Simulation summary

fcc Ca in Fm-3m; PBEsol; density 1.639 g/cm³; mean distance to the nearest neighbour 3.858 Å; lattice constant a 5.456 Å; shortest distance from Ca to another atom 3.858 Å; vs expt.: density = 1.53 g/cm³ (fcc, 293 K), a = 5.56 Å (fcc, X-ray diffraction)
V₂ZrMoSi₄ in Pmm2, no. 25; r2SCAN; density 5.647 g/cm³; mean distance to the nearest neighbour 2.557 Å; lattice constant a 3.202 Å; lattice constant b 7.826 Å; lattice constant c 4.711 Å; mean distance from the Mo site to its 12 nearest neighbours 2.763 Å
NbSrO₃ in Imma, no. 74, 5 GPa; PBE; density 5.857 g/cm³; mean distance to the nearest neighbour 2.135 Å; shortest distance from Nb to another atom 2.021 Å
YInN2 in C2/m, R-3m order; PBEsol; density 7.192 g/cm³; mean distance to the nearest neighbour 2.373 Å
HfVTi2O8 in P422; PBEsol; density 6.481 g/cm³; mean distance to the nearest neighbour 1.912 Å; lattice constant a 4.921 Å; lattice constant c 4.796 Å; mean distance from the V site to its 8 nearest neighbours 2.082 Å
YScAuGa in P-43m; PBEsol; density 8.117 g/cm³; mean distance to the nearest neighbour 2.953 Å; lattice constant a 6.895 Å
NiNa₂O₂ in Immm, no. 71; PBE; density 3.581 g/cm³; mean distance to the nearest neighbour 2.079 Å; lattice constant a 2.875 Å; lattice constant b 4.611 Å; lattice constant c 9.561 Å; shortest distance from Ni to another atom 1.904 Å
WHfC₂ in P4/mmm, no. 123; PBEsol; density 14.50 g/cm³; mean distance to the nearest neighbour 2.218 Å; lattice constant a 3.158 Å; lattice constant c 4.436 Å; mean distance from the W site to its 6 nearest neighbours 2.228 Å
beta′-ZnAg in Pm3̄m, no. 221; PBE; density 8.896 g/cm³; mean distance to the nearest neighbour 2.759 Å; lattice constant a 3.186 Å; mean distance from the Ag site to its 8 nearest neighbours 2.759 Å; vs expt.: a = 3.16 Å (β', CsCl type, 298 K)
Sn₄Ag₃Au in C2/m, no. 12; PBE; density 8.633 g/cm³; mean distance to the nearest neighbour 2.848 Å; lattice constant a 13.67 Å; lattice constant b 4.405 Å; lattice constant c 7.678 Å; β of the conventional cell 124.1 °
Hf2Ge2PI in P4mm; PBE; density 8.840 g/cm³; mean distance to the nearest neighbour 2.738 Å; lattice constant a 3.678 Å; lattice constant c 9.166 Å; mean distance from the Ge site to its 8 nearest neighbours 2.718 Å
chalcopyrite AlCuTe₂; PBE; density 5.102 g/cm³; mean distance to the nearest neighbour 2.619 Å; lattice constant a 6.096 Å; lattice constant c 12.11 Å; mean distance from the Te site to its 4 nearest neighbours 2.634 Å; vs expt.: density = 5.5 g/cm³ (chalcopyrite), a = 5.96, c = 11.78 Å (experimental value quoted from Hahn et al.)